Simulation summary

Task: estimate the r²SCAN result for Al2Ni3 [P-1, No. 2].
Answer: average volume per atom 11.5 Å³/atom

Task: estimate the r²SCAN result for Ir3Ge7-type Mo3Sb7.
Answer: average volume per atom 22.3 Å³/atom

Task: estimate the r²SCAN result for Pd30Rh6Te23 [P1].
Answer: average volume per atom 21.4 Å³/atom

Q: What does r²SCAN give for MgLaKTeO6 [R3, No. 146]?
A: The average volume per atom is 12.4 Å³/atom.

Task: estimate the r²SCAN+rVV10 result for NiBeO3 [R-3, No. 148].
Answer: average volume per atom 8.1 Å³/atom

Q: What does r²SCAN+rVV10 give for Bi5As11O23 [P1, No. 1]?
A: The average volume per atom is 15.5 Å³/atom.

Task: estimate the r²SCAN result for Al4Sr7O12Te [P4/mmm, No. 123].
Answer: average volume per atom 14.3 Å³/atom

Q: What does r²SCAN give for Cd2Rh5SiB2 [Pmc2_1, No. 26]?
A: The average volume per atom is 13.2 Å³/atom.

Task: estimate the r²SCAN result for Al15MgCu5Li12Se7S25 [P1, No. 1].
Answer: average volume per atom 20.1 Å³/atom

Q: What does HSE06 give for WZn3N4 [Pmn2_1, No. 31]?
A: The average volume per atom is 12.3 Å³/atom.

Q: What does r²SCAN+rVV10 give for AlCu4MnBa4 [P2/m, No. 10]?
A: The average volume per atom is 31.1 Å³/atom.

Q: What does r²SCAN give for MnThSi [P4/nmm, No. 129]?
A: The average volume per atom is 20.8 Å³/atom.

Task: estimate the r²SCAN result for CsHfReN4 [R-3m].
Answer: average volume per atom 22.5 Å³/atom

Q: What does r²SCAN give for AlZr2SiTe2 [P-4m2]?
A: The average volume per atom is 21.7 Å³/atom.

Q: What does r²SCAN+rVV10 give for TlGe2PH4Cl6 [P2_1, No. 4]?
A: The average volume per atom is 21.4 Å³/atom.

Task: estimate the r²SCAN+rVV10 result for WO3 [Pnma, No. 62].
Answer: average volume per atom 12.2 Å³/atom
Measurements on WO3 (P21/c) find a volume of 13.22 Å³/atom (diffraction).

Task: estimate the HSE06 result for InCsS2 [C2/c, No. 15].
Answer: average volume per atom 32.6 Å³/atom

Task: estimate the r²SCAN result for ReCu2O5 [P-1, No. 2].
Answer: average volume per atom 13.4 Å³/atom

Task: estimate the r²SCAN+rVV10 result for Ga2In8GdRbTe12 [C2, No. 5].
Answer: average volume per atom 32.8 Å³/atom

Q: What does r²SCAN give for Sc2N [I4/m, No. 87]?
A: The average volume per atom is 17.3 Å³/atom.

Q: What does r²SCAN give for Fe3VB4 [P2_1/m, No. 11]?
A: The average volume per atom is 8.3 Å³/atom.

Q: What does HSE06 give for Sn3O4 [P21/c]?
A: The average volume per atom is 16.9 Å³/atom.

Task: estimate the r²SCAN result for PbCu6Ca5P6 [P-31m, No. 162].
Answer: average volume per atom 18.7 Å³/atom

Task: estimate the r²SCAN result for AlGaAuNiTh [P4/nmm, No. 129].
Answer: average volume per atom 18.4 Å³/atom

Q: What does r²SCAN+U give for NbCuO3 [C2/m, No. 12]?
A: The average volume per atom is 14.5 Å³/atom.
In the lab, it shows a volume of 13.54 Å³/atom (diffraction).

Q: What does r²SCAN give for InAlN2 [Pna21]?
A: The average volume per atom is 12.7 Å³/atom.

Q: What does r²SCAN give for TaTe2 [I4/mmm, No. 139]?
A: The average volume per atom is 26.6 Å³/atom.
As measured, TaTe2 (C2/m) has a volume of 26.32 Å³/atom (diffraction).

Q: What does r²SCAN+rVV10 give for Cu7S [P4/nmm, No. 129]?
A: The average volume per atom is 12.7 Å³/atom.

Task: estimate the r²SCAN+U+rVV10 result for GeMoO6P [P2_1/c, No. 14].
Answer: average volume per atom 12.4 Å³/atom

Q: What does r²SCAN+U give for CuIrO2 [P63/mmc]?
A: The average volume per atom is 12.3 Å³/atom.

Task: estimate the r²SCAN result for LuPSe [Pnma].
Answer: average volume per atom 20.1 Å³/atom

Task: estimate the r²SCAN result for Ta3TiSi2 [P2_1/m, No. 11].
Answer: average volume per atom 16.2 Å³/atom